compound  symmetry  system  functional  result  experimental value
As<sub>4</sub>S<sub>3</sub>  Pnma  -  CCSD(T) on pairs of molecules (with Hartree-Fock, MP2 and D4 for the rest)  lattice energy at the CCSD(T) level 112.7 kJ/mol  -
ScAl<sub>3</sub>C<sub>3</sub>  Pnma  -  SCAN  atomic volume 11.5 Å³ per atom  ScAl3C3 (P63/mmc): volume 11.68 Å³/atom (diffraction)
KBa<sub>2</sub>Mo<sub>2</sub>ReO<sub>12</sub>  C2/c  -  r²SCAN  atomic volume 16.8 Å³ per atom  -
BaCu<sub>3</sub>PaSe<sub>5</sub> (1 0 0) surface  C2/m  -  r²SCAN  specific surface energy 0.27 J m-2  -
Ta<sub>2</sub>BC (1 1 1) surface  Cmcm  -  GGA-PBEsol  electron work function 4.11 eV  -
Cs<sub>2</sub>AuF (0 0 1) surface  Pnma  -  r2SCAN+rVV10  specific surface energy 0.22 J m-2  -
BaTa<sub>36</sub>Re<sub>10</sub>P<sub>4</sub>  P4/mmm  -  r2SCAN+rVV10  ΔH<sub>f</sub> -0.40 eV/atom  -
ordered W<sub>0.5</sub>Mo<sub>0.5</sub>Te<sub>0.5</sub>Se<sub>1.5</sub>  Cm  -  HSE06  atomic volume 24.2 Å³ per atom  -
Cu<sub>2</sub>Ni<sub>4</sub>(TeO<sub>6</sub>)(TeO<sub>3</sub>)<sub>2</sub>  P-1  -  r2SCAN+U  ΔH<sub>f</sub> -1.11 eV/atom  -
HgSnSCl<sub>2</sub>  Cmcm  -  HSE06  calculated smallest direct gap 2.73 eV; calculated band gap with SOC 2.52 eV  -
TaO<sub>2</sub>F  P4/mmm  -  r²SCAN  density 6.45 g/cm³; decomposition energy ΔE<sub>d</sub> (compound minus competing phases) 32 meV/atom; atomization energy per atom 6.88 eV/atom  -
SrSnS<sub>2</sub>  P2<sub>1</sub>/m  -  HSE06+D3  atomic volume 25.3 Å³ per atom  -
LuGe<sub>2</sub>  Cmmm  -  r²SCAN  ΔH<sub>f</sub> -0.56 eV/atom  -
breyite (CaSiO<sub>3</sub>)  P-1  -  r²SCAN  ΔH<sub>f</sub> -3.26 eV/atom  formation enthalpy -1630 kJ/mol (wollastonite, 298 K, derived from reaction equilibria, phase equilibrium experiments)
Si<sub>4</sub>O<sub>7</sub>Te  P-62c  -  HSE06  calculated smallest direct gap 3.73 eV  -
V<sub>6</sub>TcRh (1 0 2) surface  I4/mmm  -  r²SCAN  electron work function 4.01 eV  -
SrPtSi<sub>4</sub>O<sub>10</sub>  P4/ncc  ion: Mn2+, site: Sr  r2SCAN+U, scaled to measurement  r2SCAN+U-derived photon energy of Mn(II) emission 2.71 eV  -